DFT results

Task: estimate the PET-OMat-S (machine-learned potential) result for PdCo2S4 (Fd-3m).
Answer: average volume per atom 16 Å³ per atom

Task: estimate the MACE-MPA-0+D3(BJ) (machine-learned potential) result for Hf2AsO2Br (P21).
Answer: average volume per atom 16 Å³ per atom

Task: estimate the DFT (r2SCAN) result for beta-gallium(III) oxide.
Answer: unit-cell parameter a 12.28 angstrom, unit cell dimension b 3.048 angstrom, cell length c 5.828 angstrom and β (conventional cell) 103.8 °
As measured, Ga2O3 (C2/m) has a = 12.2 Å (beta (monoclinic), 300 K, on the paper's own axes).

Task: estimate the PBE+D2 result for a (11-20)-oriented surface of Al3NP2 (P3m1) (d_slab = 7.2 Å).
Answer: ionization energy 5.5 eV

Q: What does DFT-PBE give for a (11-20)-oriented surface of CoNiSi4 (R-3m) (d_slab = 3.7 Å)?
A: The work function φ is 4.5 eV.

Q: What does rev-vdW-DF2 give for Sn_Ge in GeSb2S2Te2 (R3m) (1-in-4 replacement)?
A: The unit-cell parameter a is 4.122 angstrom, the cell length c is 39.01 angstrom, the average distance from the dopant site to its 6 nearest neighbors is 3.008 angstrom and the volumetric strain based on volume per atom is 1.494 %.

Task: estimate the rev-vdW-DF2 result for a free-standing 2D crystal of WMoO6 (Pmc21) (thickness of 2 layers).
Answer: harmonic mean of the directional hole effective masses 1.208 m_0

Q: What does DFT (r2SCAN) give for Co3Ni2Si10 (C2/m)?
A: The mean density of states in a window of roughly ±0.4 eV centred on E_F is 0.204 states/eV per atom.

Task: estimate the HSE06@PBE result for C_N (site 1 of 4) in Ge2SiN4 (P21/m) (1-in-16 replacement).
Answer: computed HOMO-LUMO energy gap ΔE_HL 1.821 eV, net magnetic moment of the simulation cell (spin only) 1 μ_B and maximum spin magnetic moment on a single atom 0.238 μ_B

Task: estimate the DFT-PBEsol result for O_N (next to 1 Al and 3 Ga) in GaAlN2 (P3m1) (1-in-16 replacement).
Answer: unit-cell parameter a 3.156 angstrom, cell length c 10.24 angstrom, average distance from the dopant site to its 4 nearest neighbors 1.986 angstrom and volumetric strain based on volume per atom 1.138 %

Q: What does DFT (LDA) give for a (100)-oriented surface of Pb5S4Se (I4/mmm) (d_slab = 4.2 Å)?
A: The electron affinity χ is 3.4 eV.

Q: What does PBE+D4 give for epsilon-tricopper antimonide?
A: The mean density of states in a window of roughly ±0.2 eV centred on E_F is 0.317 states/eV per atom.